Calculated properties

We ran DFT-HSE06 on BaErCuS3 in #63 (remark: 4f levels left out) and found that its computed Eg^dir is 2.28 eV.
We ran DFT-PBE on titanite-type CaAlTaO5 and found that its computed Eg^dir is 4.04 eV.
We ran DFT-HSE06 on Si3B2C3S2 in #156 and found that its computed Eg^dir is 3.98 eV.
We ran DFT-HSE06 on La3YTe6 in #167 and found that its computed Eg^dir is 1.49 eV.
We ran DFT-r2SCAN on NaMn2O4 in Imma and found that its computed Eg^dir is 0.95 eV.
We ran DFT-r2SCAN on Li2GeTeO6 in #146 and found that its computed Eg^dir is 2.80 eV. In the lab, it shows a band gap of 4.65 eV (powder, diffuse reflectance).
When CDA (CsH2AsO4) in #43 is calculated with DFT-PBE, the computed Eg^dir is 4.01 eV.
When Hg5Ga2Si2Te11 in #1 is calculated with DFT-r2SCAN, the computed Eg^dir is 1.25 eV.
We ran DFT-HSE06 on LaIrO3 in #63 and found that its computed Eg^dir is 2.42 eV.
When defect chalcopyrite CdAl2Te4 is calculated with DFT-HSE06, the computed Eg^dir is 2.58 eV.
We ran DFT-HSE06 on CsLuO2 in #152 and found that its computed Eg^dir is 4.73 eV.
We ran DFT-HSE06 on antimony(III) sulfide (Sb2S3) in #33 and found that its computed Eg^dir is 2.03 eV. Experimentally, Sb2S3 (Pnma) has a smallest direct gap of 1.72 eV (single crystal, direct, optical absorption).
When AlU3O6(OH)6 in #148 is calculated with r²SCAN+U, the computed Eg^dir is 2.44 eV.
When elpasolite Rb2NaYF6 is calculated with DFT-HSE06, the computed Eg^dir is 8.84 eV.
We ran DFT-HSE06 on Y2Be4O7 in #81 and found that its computed Eg^dir is 3.26 eV.
When sodium ditungstate (Na2W2O7) in #139 is calculated with DFT-r2SCAN, the computed Eg^dir is 1.96 eV.